DFT results

Formula & Symmetry & Case & Theory & Average volume per atom [Å³ per atom] & observed \\
\hline
PtRh$_3$Ir$_2$Ti$_2$ & Fmmm, No. 69 & - & HSEsol & 13.7 & - \\
Mg$_2$BaO$_3$ & Immm, No. 71 & under an applied pressure of 4 GPa & rMS-RPBEl & 13.2 & - \\
RbCsAs$_2$H$_2$ & Cm, No. 8 & - & r²SCAN & 28.1 & - \\
D022 VNi3 & I4/mmm & - & HSE & 10.8 & volume 11.14 Å³/atom (diffraction) \\
Li$_2$Hf & P6/mmm, No. 191 & - & rSCAN & 19.0 & - \\
GaPtSc & P$\bar{6}$2m, No. 189 & - & HISS+SOC & 17.1 & - \\
thorium(IV) nitride & R$\bar{3}$m, No. 166 & - & optB86b-vdW & 16.8 & volume 16.94 Å³/atom (diffraction) \\
PtFrO$_2$ & Cmcm, No. 63 & - & PET-MAD-S 1.6 (machine-learned potential) & 25.8 & - \\
NaBiHf2O6 & R3 & - & GGA-PBEsol & 13.3 & - \\
PdTlF$_3$ & Pm$\bar{3}$m, No. 221 & - & MS0 & 15.8 & - \\
monoclinic Y2O3 & C2/m & - & r²SCAN & 13.8 & Y2O3 (Ia-3): volume 14.87 Å³/atom (diffraction) \\
LaIrBiO6 & P312 & - & HSE & 14.5 & - \\
ScLuSi & I4/mmm, No. 139 & - & r²SCAN & 21.7 & - \\
Ti3CN2 & P-3m1 & - & GGA-PBEsol & 9.5 & - \\
PdCs$_2$Se$_2$ & Immm, No. 71 & - & WC & 31.2 & - \\
Hg$_7$Se$_6$Te & R3m, No. 160 & under an applied pressure of 1 GPa & r²SCAN & 29.8 & - \\